compound	space group	case	lab value	theory	remark	result
elpasolite AlNaRb2F6	-	Al-site Pb, 1 in 4	-	HSE06	doubtful: it includes the strain energy of another functional's geometry	substitutional energy 8.10 eV
Ru2Mo2CN	Pm, No. 6	neutral Ru on the Mo site (next to 2 C and 1 N), 36-atom cell	-	HSEsol	-	mean density of states in a window of roughly ±0.4 eV centred on E_F 0.420 states/eV per atom
Ti2N2S	Cmc21, No. 36	(010) slab, 11.8 Å film	-	HSE06	-	calculated lowest direct band-gap energy E_dir 2.625 eV
SnAgLu	P-62m, No. 189	Ag-site Au, 16.7% Au	-	GGA-PBEsol	-	mean density of states in a window of roughly ±0.4 eV centred on E_F 0.193 states/eV per atom
NaTl2AlF6	Fm-3m	Hg substituting for Tl, 1 in 8	-	MS-B86bl	-	net spin magnetisation per cell 0.999 Bohr magnetons; maximum local spin moment 0.520 Bohr magnetons
GeSi5	Pm	Al substituting for Ge, 1 in 8	-	r²SCAN	-	a-axis length 3.853 Å; unit-cell parameter b 6.382 Å; c-axis length 10.23 Å; average nearest-neighbor distance at the 4-coordinate dopant site 2.429 Å; ΔV/V (per-atom volumes) 0.246 %
Ir5Ru4V4	I4/m, No. 87	(100) slab, 9.7 Å film	-	r²SCAN	-	mean NN distance 2.484 Å; geometric slab thickness excluding atomic radii 8.968 Å; minimum interatomic distance 2.423 Å
Co7Ti4Ge6	Im-3m, No. 229	neutral missing Ge atom, 34-atom cell	-	AM05	-	mean density of states in a window of roughly ±0.4 eV centred on E_F 0.697 states/eV per atom
Ag3Au4Pd	I4/mmm, No. 139	-	-	BEEF-vdW	doubtful: it includes the strain energy of another functional's geometry	enthalpy of formation -0.06 eV/atom
GaZn2AgBa	C2, No. 5	-	-	r²SCAN	-	cell volume per atom 22.6 A^3/atom
AlIn2Sr2	C2/m, No. 12	neutral H in an interstitial position, 30-atom cell, from the pure elements	-	HSE06	doubtful: it includes the strain energy of another functional's geometry	ΔE_f -0.16 eV
MoYO4	I41/amd, No. 141	-	-	HSE06	-	maximum local spin moment 0.522 Bohr magnetons
InLi2RbCl6	R-3, No. 148	neutral missing Cl atom, 30-atom cell	-	HSE06	-	average nearest-neighbor outward relaxation at the defect site 0.175 Å; largest host-atom relaxation distance 0.373 Å
AlCr4V	P4/mmm, No. 123	-	-	GGA-PBEsol	-	mean density of states in a window of roughly ±0.2 eV centred on E_F 0.829 states/eV per atom; spin polarization around the Fermi energy -0.81 %; G_H 101.8 GPa; aggregate Young's modulus Y (VRH) 258.3 GPa; elastic stiffness constant C11 345.5 GPa; elastic stiffness constant C12 59.74 GPa
α-Cu3V2O8	P-1	Sn substituting for V, 1 in 4	-	GGA-PBEsol	doubtful: the moment doesn't fit the electron count, so bands are partly filled on this k-mesh	mean density of states in a window of roughly ±0.4 eV centred on E_F 0.324 states/eV per atom; spin polarization around the Fermi energy -5.15 %; net spin magnetisation per cell 2.783 Bohr magnetons; maximum local spin moment 0.510 Bohr magnetons
PdBaO3	P63mc, No. 186	-	-	r²SCAN	-	a-axis length 5.719 Å; c-axis length 5.334 Å; D_calc 6.413 g/cm^3; mean NN distance 2.165 Å; mean Pd–neighbor distance (6 nearest neighbors) 2.017 Å
GaInSc4N6	Pmm2, No. 25	neutral missing Sc atom (site 4 of 4), 24-atom cell, from the pure elements	-	r²SCAN	-	ΔE_f 10.12 eV
AuAg3Se2	R32, No. 155	(10-10) slab, 4.2 Å film	bulk AuAg3Se2 (I4132): band gap 0.9 eV (powder, diffuse reflectance)	r²SCAN	-	calculated E_g 1.62 eV
Sn7In6	R-3m, No. 166	(0001) slab, 10.1 Å film	-	WC	-	mean density of states in a window of roughly ±0.2 eV centred on E_F 0.532 states/eV per atom
2H β-GaSe	-	Ga-site Nb, 1 in 16	-	rev-vdW-DF2	-	net spin magnetisation per cell 2 Bohr magnetons; maximum local spin moment 1.191 Bohr magnetons
Mn3Si	Fm-3m, No. 225	Si-site Cr, 1 in 8	-	GGA-PBEsol	doubtful: two programs disagree under PBEsol	substitutional energy 1.38 eV
La8Ag2Al	C2/m	(110) surface, 9.8 Å film	-	r2SCAN+SOC	-	surface energy per unit area 0.89 J/m^2
NiPSe3	C2/m	-	-	r²SCAN	not the ground state	maximum local spin moment 1.363 Bohr magnetons
Hg3ZnS4	P-43m	-	-	DD-r2SCANH	-	calculated largest energy gap near the Fermi level 1.035 eV; calculated ε(lowest unoccupied) − ε(highest occupied) 1.035 eV
K3OBr	P4/mbm	(100) surface, 18.2 Å film	-	GGA-PBEsol	-	surface energy per unit area 0.27 J/m^2
HgSnSe2	R3m, No. 160	2D form, 1 layer	-	rev-vdW-DF2	-	enthalpy of formation -0.08 eV/atom
SnTi3	Pm-3m, No. 221	-	-	r2SCAN+SOC	-	mean density of states in a window of roughly ±0.4 eV centred on E_F 1.344 states/eV per atom
InNi4Ca2Sb3	C222, No. 21	Ca-site Sr, 1 in 6	-	r2SCAN+SOC	doubtful: it includes the strain energy of another functional's geometry	substitutional energy -0.06 eV
Pt5Ta4Ge5	P1, No. 1	Ge-site Sn (9-fold site), 1 in 10	-	GGA-PBEsol	doubtful: it relaxed to a cell whose proportions differ from the given one's by over 8%	calculated largest energy gap near the Fermi level 1.013 eV; calculated ε(lowest unoccupied) − ε(highest occupied) 1.013 eV
CdS	R3m, No. 160	(11-20) slab, 8.2 Å film	CdS (phase not stated): ionisation energy 7.26 eV (photothreshold)	GGA-PBEsol	-	ionization potential (IP) 6.10 eV
AuAgLa6O12	C2/m, No. 12	-	-	r²SCAN	-	enthalpy of formation -2.96 eV/atom
VCuGa2	P4/mmm	Ag substituting for Cu, 1 in 8	-	HSE06	-	mean density of states in a window of roughly ±0.4 eV centred on E_F 0.235 states/eV per atom